First-principles data

Calculations on TiO in P-62m (+3% biaxial strain in the (0001) plane) with DFT (PBEsol) yield a computed band gap of 0.0 eV. Calculations on RhPt2Zn in Cmmm, no. 65 ((001)-plane biaxial strain: -1.5%) with HSEsol yield a computed band gap of 0.0 eV. With WC, we obtain for RuGa2 in Fddd, no. 70 (cell parameters taken from RuAl2) (remark: doubtful: the gap is so narrow that the bands may be crossed or inverted) a computed band gap of 0.0 eV. In the lab, unstrained RuGa2 (Fddd) shows a band gap of 0.36 eV (polycrystal, 95% dense, Arrhenius fit of resistivity above 500 K). Calculations on AgAlTe2 in Pmn21 (+0.8% biaxial strain in the (100) plane) with hybrid DFT (HSE06) yield a computed band gap of 0.6 eV. As measured, unstrained AgAlTe2 (I-42d) has a band gap of 2.3 eV. With LAK, we obtain for Ti4AuZn in P4/mmm, no. 123 (cell parameters taken from Ti4NiZn) a computed band gap of 0.0 eV. With hybrid DFT (HSE06), we obtain for SrPdSn3 in Fmm2 a computed band gap of 0.0 eV. Calculations on In2GaP3 in I-4m2, no. 119 (at 4 GPa) with SCAN yield a computed band gap of 1.4 eV. With RS-DDH, we obtain for Mg2SeI2 in P-3m1 a computed band gap of 3.8 eV. With hybrid DFT (HSE06), we obtain for Ti2Nb3N5 in P-6m2, no. 187 a computed band gap of 0.0 eV. With hybrid DFT (HSE06), we obtain for Na2CdSnS4 in I-4, no. 82 (+2.25% [110]/[001] shear strain) a computed band gap of 3.0 eV. With HISS, we obtain for Bi2Te3 in C2/m a computed band gap of 1.2 eV. Measurements on Bi2Te3 (phase not stated) find a band gap of 0.13 eV (single crystal, 298 K, indirect, from absorption edge shape, optical transmission). Calculations on SrMgS2O8 in R-3, no. 148 (cell parameters taken from BaMgS2O8) with hybrid DFT (HSE06) yield a computed band gap of 7.7 eV. Calculations on NaCd2GaO4 in I-42m, no. 121 with hybrid DFT (HSE06) yield a computed band gap of 2.5 eV. Calculations on CdHfN2 in R-3m (+1.6% biaxial strain in the (0001) plane) with HSE12 yield a computed band gap of 3.1 eV. With N12-SX, we obtain for SnGe4S2Te3 in Cm, no. 8 a computed band gap of 0.5 eV. With GFN1-xTB (tight binding), we obtain for SnGeSi6 in Pmm2, no. 25 (at 4 GPa) (remark: doubtful: the gap is so narrow that the bands may be crossed or inverted) a computed band gap of 0.1 eV.